First-principles data

## SnZn2Si2O8 (C2/m), neutral V(Si), supercell of 26 atoms
r²SCAN results
mean outward relaxation of the nearest neighbours around the defect: 0.257 Å
max. displacement of host atoms: 0.361 Å

## titanium diselenide (TiSe2) (R-3m)
HISS+SOC results
calculated VBM–CBM gap: 0.0 eV
experiment: TiSe2 (1T, normal (undistorted) phase, P-3m1): band gap 0.08 eV (single crystal, ARPES)

## Al6GaScN8 (Pm), neutral V(Al) (site 5 of 6), relative to the pure elements, supercell of 32 atoms
SevenNet-l3i5+D3(BJ) (machine-learned potential) results
formation energy: 9.7 eV

## ordered MgS0.25Te0.75 (Pmm2), As(S), 1-in-4 replacement
r²SCAN results
total spin moment per cell: 1 μ_B
maximum site-projected spin moment: 0.445 μ_B

## anatase titanium dioxide, Bi(Ti), 1-in-10 replacement
BEEF-vdW results
calculated largest energy gap near the Fermi level: 0.967 eV
calculated gap between the highest occupied and lowest unoccupied levels: 0.176 eV
experiment: undoped TiO2 (anatase, I41/amd): band gap 3.2 eV (bulk)

## Fe2ZrSr3O9 (P-3m1), neutral V(Fe), supercell of 45 atoms
r2SCAN+rVV10 results
electronic density of states near the Fermi level (within about 0.4 eV): 0.114 states/eV per atom
spin polarization near the Fermi level: 49.50 %
total spin moment per cell: 16 μ_B
maximum site-projected spin moment: 2.745 μ_B

## Al2Ag5 (110) (I4/mmm), 10.8 Å thick film
HSEsol results
workfunction: 4.5 eV

## LaAlGe2, (001) film, about 7 Å thick (on the ordered crystal's own axes), with Sn for the outermost Al
HSE12s+SOC results
workfunction: 4.1 eV

## PtTi2, slab cut parallel to the (100) plane, ≈8-Å-thick layer
HSE results
workfunction: 3.7 eV

## L12 Rh3Ta (111), 13.3 Å thick film
WC+SOC results
workfunction: 5.0 eV

## AgBaP (11-20) (P6_3/mmc), 6.6 Å thick film
GGA-PBEsol results
γ_surf: 0.9 J m⁻²

## Ga2Na2GeSe6 (Fdd2), Al(Ge), 1-in-4 replacement
GGA-PBEsol results
energy of substitution: -0.5 eV

## Ti4PbZnN2 (P-6m2), neutral V(N), relative to the pure elements, supercell of 32 atoms
PET-MAD-S 1.6 (machine-learned potential) results
remark: doubtful: it includes the strain energy of another functional's geometry
formation energy: 4.8 eV

## ZrTi5NbN7 (Cm), Se substituting for N (site 1 of 7), 1 in 21
HSE results
electronic density of states near the Fermi level (within about 0.4 eV): 0.304 states/eV per atom

## ordered CdS0.2Se0.8 (100) (I-4), 9.5 Å thick film
HSE results
calculated Eg (direct): 1.672 eV

## TaAgSrS4 (P2_1/m)
GGA-PBEsol results
lowest zone-center optical phonon frequency (negative if imaginary): -44.24 cm⁻¹